Calculated properties

When a Zr8N2O(010) slab [C2/m, No. 12] (7.6 Å film) is calculated with DFT (LDA), the average DOS within approximately ±0.2 eV of the Fermi level is 0.820 states/eV per atom. We ran DFT-HSE06 on a CsICl6(11-20) slab [R-3m, No. 166] (10.0 Å film) and found that its surface energy per unit area is 0.01 J/m². We ran optB88-vdW on barium zincate [Cmcm, No. 63] and found that its V/N is 15.7 Å³ per atom. When BaZnO2 (P3121) is measured, the volume is 17.00 Å³/atom (diffraction). When titanium incorporated on the platinum sublattice (TiPt) (next to 6 Te) in mitrofanovite Pt3Te4 (1 in 12) is calculated with PET-OMat-S (machine-learned potential), the energy of substitution is 0.08 eV. When CaRh3Ge2 [P6/mmm, No. 191] is calculated with optB88-vdW (remark: doubtful), the average DOS within approximately ±0.4 eV of the Fermi level is 0.498 states/eV per atom. We ran DFT-PBEsol on platinum incorporated on the rhodium sublattice (PtRh) in RhBiSe [P2_13, No. 198] (1 in 8) and found that its energy of substitution is 0.21 eV. We ran DFT-HSE06 on Y3NiGa3Sn2 [P31m, No. 157] and found that its average DOS within approximately ±0.4 eV of the Fermi level is 0.387 states/eV per atom. We ran BEEF-vdW on Mg11AuZn2Ga2 [P1] (close pair) and found that its average DOS within approximately ±0.4 eV of the Fermi level is 0.373 states/eV per atom. We ran LDA+U on a MgCdZnS3(010) slab [Imm2, No. 44] (7.9 Å film) and found that its electron affinity is 4.19 eV. When AgGaP2SeS5 [P1] is calculated with HSE06+D3, the 50th-percentile optical transition energy is 6.789 eV and the formation energy referenced to the C2 phases of AgGaP2S6 and AgGaP2Se6 is 1.171 meV per atom. We ran HISS on mercury incorporated on the indium sublattice (HgIn) (next to 11 Ag and 1 In) in Ag13In3 [Amm2, No. 38] (1 in 6) (remark: doubtful) and found that its average DOS within approximately ±0.4 eV of the Fermi level is 0.221 states/eV per atom. We ran DFT-HSE06 on a FrAlGe(101) slab [P4/nmm, No. 129] (7.9 Å film) and found that its theoretical band-gap energy is 0.00 eV.